When In2GaAlSb4 (space group R3m) is calculated with PET-OMat-S (machine-learned potential), the volume is 33.3 Å³ per atom.

We ran DFT (PBEsol) on cubic ordered Zr0.25Ti0.75N (space group Pm-3m, no. 221) (uniaxially strained by +1% along [001]) and found that its volume is 10.1 Å³ per atom.

We ran DFT (PBE) on Cd4S3Se (space group P3m1) (at 8 GPa) and found that its volume is 23.9 Å³ per atom.

We ran DFT (PBE) on tetragonal Ni5Pd3 intermetallic (space group I4/mmm, no. 139) ((001) in-plane biaxial strain of +0.5%) and found that its volume is 12.8 Å³ per atom.

We ran DFT (PBEsol) on monoclinic NaLi2Sc3N3Cl3 (space group Cm, no. 8) ((010) in-plane biaxial strain of +1.2%) and found that its volume is 14.9 Å³ per atom.

We ran DFT (PBE) on trigonal HfTaNbC3 (hafnium tantalum niobium carbide) (space group P3m1, no. 156) and found that its volume is 11.7 Å³ per atom.

Experiment gives Pd (Fm-3m) a volume of 14.71 Å³/atom (diffraction). We ran r2SCAN meta-GGA on hcp Pd (space group P63/mmc) and found that its volume is 15.1 Å³ per atom.

In the lab, unstrained TiNBr (Pmmn) shows a volume of 18.26 Å³/atom (diffraction). When alpha-titanium nitride bromide (space group Pmmn, no. 59) (uniaxially strained by -4.5% along [001]) is calculated with PBE+D3(BJ), the volume is 17.4 Å³ per atom.

When Fe5Ni (space group Cmmm) is calculated with PET-OMat-S (machine-learned potential), the volume is 11.5 Å³ per atom.

Measurements on CsAuCl3 (I4/mmm) find a volume of 30.49 Å³/atom (diffraction). We ran DFT (PBE) on tetragonal CsAuCl3 perovskite and found that its volume is 32.9 Å³ per atom.

In experiments on unstrained ZrO2 (P42/nmc), the volume is 11.13 Å³/atom (diffraction). We ran DFT (PBE) on tetragonal zirconium oxide (ZrO2) (space group P42/nmc, no. 137) (uniaxially strained by +1% along [001]) and found that its volume is 11.5 Å³ per atom.

When rhombohedral GdYPt2Bi2 intermetallic (space group R3m, no. 160) is calculated with PET-OMat-S (machine-learned potential), the volume is 25.8 Å³ per atom.

Measurements on TiO2 (P42/mnm) find a volume of 10.41 Å³/atom (diffraction). When cotunnite-type TiO2 (space group Pnma) is calculated with PET-OMat-S (machine-learned potential), the volume is 8.7 Å³ per atom.

When tetragonal TaVC2 (tantalum vanadium carbide) (space group P4/mmm, no. 123) is calculated with WC, the volume is 10.1 Å³ per atom.

We ran DFT (PBE) on monoclinic Y2ScNbO7 (yttrium scandium niobium oxide) (space group Cm, no. 8) ((010) in-plane biaxial strain of +1.2%) and found that its volume is 16.2 Å³ per atom.

We ran DFT (PBEsol) on orthorhombic SnPbZrTiO6 (space group Imm2, no. 44) and found that its volume is 13.4 Å³ per atom.